monoclinic K2HgCl4 (potassium mercury chloride) in C2/m, No. 12, (010)-oriented surface, film thickness 8.3 Å / HSE06 / mean NN distance: 2.679 Å / film thickness (nucleus to nucleus): 8.628 Å / shortest interatomic distance d_min: 2.432 Å
trigonal dititanium carbide in P-3m1, No. 164, neutral interstitial C, calculated in a cell of 27 atoms / HSE06 / DOS within ~0.4 eV of EF: 0.439 states/eV per atom
tetragonal Ti2RhPtAg2Al2 in P-4m2, No. 115 / r2SCAN-L / DOS within ~0.4 eV of EF: 0.595 states/eV per atom
Sr2Ag3In6 in P-62m, (10-10) surface, 7.3 Å film / HSE06 / workfunction: 3.31 eV
Sr3SiO in Pnma, (001) surface, 14.1 Å film / HSE12s / calculated direct gap Eg,dir: 0.343 eV; vs measured: Sr3SiO (Pnma): optical gap = 0.84 eV (from a Tauc plot for a direct gap, at room temperature, by diffuse reflectance, on a pressed powder)
InSbSe3, sheet / HSE06 / E_vac − E_VBM: 5.53 eV
MoMnFeAl in P4mm, V substituting for Mn, 1 in 8 / LDA / DOS within ~0.4 eV of EF: 0.755 states/eV per atom
tetragonal Ta5VSi2 (tantalum vanadium silicide) in P-4m2, No. 115 / PET-OMat-S (machine-learned potential) (remark: doubtful: the cell and its end members may not have kept one structure) / ΔH_mix relative to V3Si (Pm-3n) and Ta3Si (Pm-3n): 30.03 meV atom⁻¹
tetragonal Sc5PSe4 (100) in I4/m, No. 87, film thickness 12.8 Å / HSE06 (remark: doubtful: it includes the strain energy of another functional's geometry) / surface energy γ: 0.92 J/m²
orthorhombic BaSnBi2 intermetallic in Cmcm, No. 63, (010)-oriented surface, film thickness 12.3 Å / r2SCAN / surface energy γ: 0.44 J/m²
tetragonal RuIr2Co intermetallic in I4/mmm, No. 139, (100)-oriented surface, film thickness 7.5 Å / HSE06 / net magnetic moment μ: 1.02 Bohr magnetons per atom
Na2CrO4 in I-42m, (100) surface, 13.8 Å film / WC (remark: doubtful: it includes the strain energy of another functional's geometry) / surface energy γ: 0.32 J/m²